## In₅Ga₂P₄As₃ [R3m], +1% biaxial strain in the (11-20) plane
PBE results
strain energy: 1.742 meV per atom
mean in-plane normal stress in the tension-positive convention: 1.106 GPa

## ScInO₃ [R3c]
PBEsol results
unit-cell parameter a: 5.410 angstrom
cell length c: 14.43 angstrom
mass density: 5.657 g/cm3
mean distance to the closest neighbouring atom: 2.074 angstrom

## LiBr [P63/mmc], -3% biaxial strain in the (10-10) plane
PBE results
V/N: 20.0 Å3/atom
expt.: unstrained LiBr (Fm-3m): volume 20.81 Å³/atom (diffraction)

## ordered In₀.₆₂₅Ga₀.₃₇₅Te [P3m1], on the lattice of In5Ga3Se8
r2SCAN+D3(BJ) results
computed smallest direct gap: 1.573 eV

## InGa₂As₂Bi [P3m1]
LAK results
computed band-gap energy: 0.00 eV

## InGa₃Se₃S [P3m1]
SevenNet-l3i5+D3(BJ) (machine-learned potential) results
compression modulus: 31 GPa

## HfNbAlC [P3̄m1]
PBEsol results
formation energy per atom: -0.66 eV/atom

## Sc3B5N8 [C2]
PET-OMat-S (machine-learned potential) results
softest optical mode frequency at q = 0 (negative if unstable): 107.8 1/cm